First-principles data

RuPdZnPb [P4mm], (110) surface, 6.8 Å film
functional: r2SCAN+SOC
theoretical energy gap: 0.0 eV

InGaNAs [P3m1], (11-20) surface, 3.7 Å film
functional: DFT (PBE)
IP: 5.1 eV

Ge1 Na4 O5 S1 Si1 [Cm]
functional: SevenNet-l3i5 (machine-learned potential)
Hill-averaged shear modulus GH: 21.50 GPa
Hill-averaged Young's modulus: 55.88 GPa
maximum zone-centre phonon frequency ω_max of the modelled cell: 1015 cm⁻¹
enthalpy of mixing ΔH_mix from the Cm end members Na4SiGeO6 and Na4SiGeS6: 71.56 meV per atom
polycrystalline Poisson's ratio ν (Hill average): 0.299
longitudinal wave velocity of the polycrystalline aggregate: 5.297 km/s

SnO2, (110) film, about 7 Å thick, with Nb for the outermost Sn
functional: DFT-LDA
work function Φ: 6.0 eV

monoclinic ZrO2 [P21/c], (001) surface, 7.8 Å film
functional: DFT (PBE)
theoretical energy gap: 4.0 eV
expt.: bulk ZrO2 (P21/c): band gap = 5.5 eV

nickel indium antimonide (Ni4InSb) [P-6m2]
functional: DFT-LDA
lattice parameter a: 4.191 angstrom
unit-cell parameter c: 5.135 angstrom
theoretical density: 10.02 g cm⁻³
mean NN distance: 2.467 angstrom
smallest interatomic separation: 2.419 angstrom

C1 N2 Ti3 [P-3m1], (10-10) surface, thickness t = 5.2 Å
functional: DFT (PBE)
work function Φ: 3.8 eV

LuTaO4 [C2/m]
functional: SevenNet-0 (machine-learned potential)
formation energy per atom: -3.3 eV atom⁻¹